First-principles data

With SevenNet-l3i5 (machine-learned potential), we obtain for YTeF (space group P4/nmm) a volume of 22 Å³ per atom. With SOGGA, we obtain for CoNi7B4 (space group Amm2) a net magnetic moment of 0.1 μB per atom. Calculations on the Ti-W-Mo-Al compound TiW2Mo4Al (space group R3m) with DFT-PBEsol yield a density of states within about 0.4 eV of the Fermi level of 0.823 states/eV per atom. Calculations on thortveitite-type Mg2As2O7 (space group C2/m) with DFT-r2SCAN yield an onset of strong absorption (10 per μm) of 5.465 eV, a reflectance at 589 nm of 7.743 %, a refractive index at 589 nm of 1.771, an extinction coefficient at 589 nm of 0.000, a refractive index at 193 nm of 1.985 and an extinction coefficient at 193 nm of 0.413. Calculations on Sr3Ge2O7 (space group I4/mmm) (uniaxial strain ∥ [110]: +1.5%) with DFT-HSE06 yield a calculated smallest direct gap of 3.768 eV. Calculations on BaMg2Si2O7 (space group C2/c) with AK13 yield a mean electron effective mass of 0.55 electron masses. Calculations on Cs3Cl2Br (space group P-6m2) (uniaxial [0001] strain of +1.6%, laterally clamped) with rSCAN (remark: doubtful) yield a hole mass (harmonic mean over directions) of 4.108 m_e. With DFT-r2SCAN, we obtain for chromium zirconium nitride (CrZrN2) (space group C2/m) (parallel spin alignment) a density of states within about 0.4 eV of the Fermi level of 0.333 states/eV per atom, a spin polarisation near the Fermi level of 8.11 % and a largest spin moment on one atom of 2.716 μB. Calculations on the Cr-Au compound CrAu5 (space group C2/m) (uniaxial strain ∥ [001]: -1%) with DFT-r2SCAN yield a net magnetic moment of 0.0 μB per atom. Calculations on zircon ScVO4 ((110)-plane biaxial strain: +1.5%) with DFT-r2SCAN yield a calculated smallest direct gap of 2.938 eV. Measurements on unstrained ScVO4 (I41/amd) find an optical gap of 3.49 eV (77 K, lowest band of the luminescence excitation spectrum). Calculations on Zn4TeSSe2 (space group Cm) (uniaxial strain ∥ [010]: +2.4%) with DFT-r2SCAN yield a lattice constant a of 13.19 Å, a lattice constant b of 8.259 Å, a lattice constant c of 9.549 Å, a density of 5.111 g/cm³, a mean distance to the nearest neighbour of 2.422 Å and a shortest distance from Se to its first shell of neighbours of 2.425 Å. Calculations on lithium silver gold arsenide (Li2AgAuAs4) (space group P1) (lattice parameters set to Li2AgAuP4 values) with DFT-HSE06 yield a calculated band gap of 0.6 eV. Calculations on strontium aluminum zirconium oxide (SrAl2ZrO6) (space group R32) with rigid-ion Morse (force field) (remark: without LO-TO splitting) yield a highest zone-center phonon frequency of 903 cm⁻¹. Calculations on cesium yttrium thallium sulfide (CsY2TlS4) (space group P-6m2) (lattice parameters set to CsY2TlSe4 values) with DSH yield a calculated band gap of 3.2 eV. With DFT-PBEsol, we obtain for ScSnIO6 (space group P312) a volume of 12 Å³ per atom. Calculations on TaP (space group Cmcm) (+2% biaxial strain in the (001) plane, other dimensions held) with DFT (LDA) yield a density of states within about 0.2 eV of the Fermi level of 0.466 states/eV per atom, a mean Fermi velocity of 5.016 10⁵ m/s, an energy relative to the unstrained cell of 16.01 meV/atom and a mean in-plane stress, positive in tension of 8.562 GPa. With BEEF-vdW, we obtain for the Ti-Pt-Co compound TiPtCo2 (space group P2_1/m) a net magnetic moment of 0.5 μB per atom. With DFT-HSE06, we obtain for Sc2AgGa2 (space group P4/mbm) an elastic constant C33 of 127.6 GPa, an elastic constant C44 of 73.40 GPa, a Poisson's ratio (Hill average) of 0.225, a longitudinal speed of sound in a polycrystal of 5.277 km/s, a transverse speed of sound in a polycrystal of 3.143 km/s and an elastic Debye temperature of 387.6 K. With HSE12s, we obtain for the Fe-Co-Mn compound FeCoMn (space group Pnma) a calculated band gap of 0.0 eV. With DFT-PBEsol, we obtain for Cu2CdSnSeTe3 (space group Cm) a volume of 28 Å³ per atom. With DFT-PBEsol, we obtain for Ca3SbBrCl2 (space group P4/mmm) a volume of 30 Å³ per atom. Calculations on the Fe-Co-Cu compound FeCo4Cu3 (space group Pmmm) ((100)-plane biaxial strain: +1%) with r2SCAN-L yield a density of states within about 0.2 eV of the Fermi level of 0.732 states/eV per atom, a spin polarisation near the Fermi level of -57.77 % and a largest spin moment on one atom of 2.728 μB. With DFT-HSE06, we obtain for cadmium telluride (CdTe) (space group P6_422) a formation energy of -0.5 eV per atom. In experiments on CdTe (F-43m), the formation enthalpy is -92.47 kJ/mol. With rMS-RPBEl, we obtain for the Y-Ga compound Y2Ga3 (space group Cmcm) a density of states within about 0.2 eV of the Fermi level of 0.575 states/eV per atom. With HSE06+D3(BJ), we obtain for C17H15NO4 (space group P1) ((001)-plane biaxial strain: -2%) a calculated band gap of 3.4 eV. With DFT-HSE06, we obtain for the Pd-Cu-Al compound Pd2CuAl (space group P4/mmm) (lattice parameters set to Pd2CuIn values) a density of states within about 0.2 eV of the Fermi level of 0.166 states/eV per atom and a mean Fermi velocity of 6.465 10⁵ m/s. Calculations on zirconium gallium boride (Zr4GaB) (space group P4/mcc) (pressurized to 2.5 GPa) with DFT-r2SCAN yield a density of states within about 0.4 eV of the Fermi level of 0.963 states/eV per atom. Calculations on SmSI (space group R-3m) with LDA (VWN) yield a largest spin moment on one atom of 5.337 μB. With PET-OMat-S+D3(BJ) (machine-learned potential), we obtain for SnSSe (space group P6_3mc) ((0001)-plane biaxial strain: +3%) (remark: without LO-TO splitting) a highest zone-center phonon frequency of 300 cm⁻¹. With r2SCAN+rVV10, we obtain for Co3PtSe4S4 (space group C2/m) (lattice parameters set to Co3NiSe4S4 values) a density of states within about 0.4 eV of the Fermi level of 0.507 states/eV per atom. With DFT-PBEsol, we obtain for KHSe (space group Cc) a static dielectric constant of 5. With PBEsol+DMFT, we obtain for the Co-Ag compound Co4Ag3 (space group R-3m) (uniaxial strain ∥ [11-20]: +1.5%) a largest lasting moment of a d shell in the paramagnet of 1.173 μB, a largest instantaneous moment of a d shell of 1.744 μB and a mass enhancement of the quasiparticles of 3.246.